Formula; Space group; Case; expt.; Method; Remark; Result
monoclinic TiTa; #11; -; -; HSE06; -; "D(E) averaged from about 0.2 eV below to about 0.2 eV above E_F 0.913 states/eV per atom; Fermi-surface average of v_F 3.361 10⁵ m/s"
trigonal SrSn2Se3; #164; -; -; r2SCAN; -; CBM effective mass 0.20 m_0
A15 niobium-germanium; #223; -0.75% uniaxial strain along [110]; unstrained Nb3Ge (β-W type, Pm-3n): density 8.47 g/cm³ (X-ray density); r2SCAN; -; "mass per unit volume 8.562 g/cm³; mean NN distance 2.618 angstrom; longest center-to-vertex distance in the Ge coordination polyhedron 2.882 angstrom; avg. transverse strain ε_T 0.340 %"
trigonal ScGaAlN3; #156; +0.5% uniaxial strain along [1-100]; -; r2SCAN; without LO-TO splitting; highest optical phonon frequency at Γ 723 1/cm
Ag3VTe4; P-43m; +2% biaxial strain in the (110) plane, other dimensions held; -; HSE06; -; lowest optical phonon frequency at Γ (imaginary shown as negative) 35.55 1/cm
monoclinic ZrWSn2S8; #12; -; -; r2SCAN; -; ΔE_f -0.8 eV per atom
Ca4AgAs; P2/m; -; -; HISS; -; D(E) averaged from about 0.2 eV below to about 0.2 eV above E_F 0.330 states/eV per atom
tetragonal MnPd5P; #123; -; -; PET-OMat-S (machine-learned potential); -; cell volume per atom 15 Å^3/atom
Ca5SeS3Te; Cm; -; -; PBEsol; -; ΔE_f -2.0 eV per atom
monoclinic ordered Cs0.5Rb0.5AuClF2; #8; -; -; PET-MAD-S 1.6 (machine-learned potential); -; ΔE_f -1.7 eV per atom
trigonal LaZrCo2Ge2; #164; -; -; r2SCAN; -; "mass per unit volume 7.419 g/cm³; mean NN distance 2.590 angstrom; unit cell dimension a 4.213 angstrom; c-axis length 7.181 angstrom; average Co-site bond length (7 nearest neighbors) 2.546 angstrom"
orthorhombic potassium metatitanate; #44; -; -; HSE06; -; theoretical bandgap energy 5.0 eV
monoclinic AlInS3; #9; -; -; HSE06; -; "maximum phonon frequency at Γ (simulation cell) 506.8 1/cm; enthalpy of mixing ΔH_mix from the I41md end members In2S3 and Al2S3 -5.036 meV atom⁻¹"
triclinic BeInAlTeSe3; #1; -; -; PBEsol; doubtful; total (electronic + ionic) dielectric constant 11
Co3CuAl2; P4mm; -; -; PBEsol; -; bulk modulus 184 GPa
orthorhombic Ba2Bi2O5; #46; -; -; PBEsol; -; theoretical bandgap energy 1.0 eV
rhombohedral SiSbSe3; #148; -; -; r2SCAN+D3(BJ); -; "mass per unit volume 4.875 g/cm³; mean NN distance 2.409 angstrom; unit cell dimension a 6.695 angstrom; c-axis length 20.36 angstrom; average distance between each Se atom and its closest neighbour 2.288 angstrom"
tetragonal BaMg2Sb2; #139; -; BaMg2Sb2 (P-3m1): volume 31.92 Å³/atom (diffraction); r2SCAN; -; cell volume per atom 31 Å^3/atom
rhombohedral Ti3Mg2; #166; -; -; PBEsol+DMFT; -; "largest long-lived d-shell local moment in the paramagnetic state 0.682 μ_B; largest instantaneous d-shell magnetic moment 1.852 μ_B; quasiparticle mass renormalization 1.508"
orthorhombic ordered Ge0.8Sn0.2S0.6Se0.4; #44; -; -; HSE06; -; cell volume per atom 23 Å^3/atom
Cu2Ga2Sn; P-3m1; -; -; PET-OMat-S (machine-learned potential); -; bulk modulus 67 GPa
orthorhombic Ti3Ru; #71; -2% biaxial strain in the (001) plane; -; PET-MAD-S 1.6 (machine-learned potential); without LO-TO splitting; highest optical phonon frequency at Γ 295 1/cm
hexagonal TaOsP; #189; -; -; TM; -; theoretical bandgap energy 0.0 eV
tetragonal potassium azide; #140; -3% uniaxial strain along [100]; unstrained KN3 (I4/mcm): static permittivity 6.9; r2SCAN; -; total (electronic + ionic) dielectric constant 5
rhombohedral GaBAs2; #160; +1% biaxial strain in the (10-10) plane; -; SOGGA11-X; -; theoretical bandgap energy 2.6 eV
triclinic KSnS3; #2; -; -; rVV10; doubtful: it includes the strain energy of another functional's geometry; ΔE_f -0.8 eV per atom
tetragonal AuPd4; #139; -; -; HSEsol; -; theoretical bandgap energy 0.0 eV
L12 NbRu3; #221; -; -; PBEsol; -; lowest optical phonon frequency at Γ (imaginary shown as negative) 143.2 1/cm
cubic ZrTiMoLi; #216; -; -; PET-MAD-S 1.6 (machine-learned potential); -; cell volume per atom 17 Å^3/atom
orthorhombic Mg3HfZr2Ni6; #71; -; -; PBEsol; -; cell volume per atom 15 Å^3/atom
hexagonal YIn3; #194; -; -; r2SCAN+SOC; doubtful; D(E) averaged from about 0.2 eV below to about 0.2 eV above E_F 0.402 states/eV per atom
cubic ZnTa2N4; #227; -; -; MACE-MPA-0 (machine-learned potential); -; bulk modulus 184 GPa